DFT results

With r2SCAN+D3(BJ)-ATM, we obtain for the (010) surface plane of Sr3In4Al2 (C2/m, monoclinic) (9.7 Å thick) a near-Fermi-level density of states (DOS, window half-width ≈ 0.2 eV) of 0.642 states/eV per atom.

With hybrid DFT (HSE06), we obtain for cesium nonachlorodibismuthate (P321, trigonal) a calculated largest eigenvalue gap in the neighborhood of the Fermi level of 4.020 eV and a calculated E_gap (HOMO-LUMO) of 4.020 eV. Measurements on Cs3Bi2Cl9 (Pnma) find an optical gap of 3.28 eV (the energy of the exciton peak, at room temperature, by spectroscopic ellipsometry, on a single crystal).

With hybrid DFT (HSE06), we obtain for the (11-20) surface of Cs5CuSb2 (R-3m) (6.3 Å film) an electron affinity (EA) of 1.17 eV.

Calculations on the (010) surface plane of Ti2N2O (Cmc21, orthorhombic) (9.0 Å thick) with hybrid DFT (HSE06) yield a mean nearest-neighbour (NN) spacing of 1.804 angstrom, a height difference between the highest and lowest nuclei in the film of 8.756 angstrom and a separation of the closest pair of atoms of 1.733 angstrom.

Calculations on the point defect Sb_Bi in bismuth tantalate (Pnc2, orthorhombic) (1 out of 4) with DFT (r2SCAN) yield an energy of substitution of 0.38 eV.

With vdW-DF-cx, we obtain for the point defect V_Zr[0] (site 2 of 3) in ordered Zr0.75Ti0.25As (P3m1, trigonal) (32-atom supercell, elemental reference states) (remark: doubtful: it includes the strain energy of another functional's geometry) an E_form of 3.00 eV.

With r2SCAN+SOC, we obtain for a neutral Ge vacancy (site 2 of 2) in Si2CGe (Pmc21) (32-atom cell) a near-Fermi-level density of states (DOS, window half-width ≈ 0.4 eV) of 0.106 states/eV per atom.

With DFT (PBEsol), we obtain for the point defect V_Rh[0] (5-fold site) in SrRh2Sn2 (P4/nmm, tetragonal) (30-atom supercell, elemental reference states) an E_form of 1.02 eV.